{"compound": "CaRhAu", "space_group": "Imma, orthorhombic", "method": "DFT (r2SCAN)", "formation energy per atom [eV atom⁻¹]": -0.58}
{"compound": "WSeS", "space_group": "P-3m1, trigonal", "system": "start: r²SCAN", "expt.": "WSeS (alloy, P63/mmc): optical gap = 1.77 eV (1 layer, micro-photoluminescence peak)", "method": "G0W0@r2SCAN", "smallest direct energy gap from single-shot GW with r²SCAN orbitals and eigenvalues [eV]": 2.06, "energy difference between the lowest direct and fundamental quasiparticle gaps (G₀W₀, r²SCAN starting point) [eV]": 0.68}
{"compound": "chalcopyrite CuGaS2", "space_group": "I-42d, tetragonal", "method": "an optimally tuned hybrid (PBE-based)", "tuned short-range Hartree–Fock exchange fraction [%]": 25.0, "⟨r²⟩ − ⟨r⟩² of the Wannier function used for tuning [Å²]": 3.61}
{"compound": "K2MnSe2", "space_group": "Ibam, orthorhombic", "method": "hybrid DFT (HSE06)", "calculated electronic band gap [eV]": 3.18}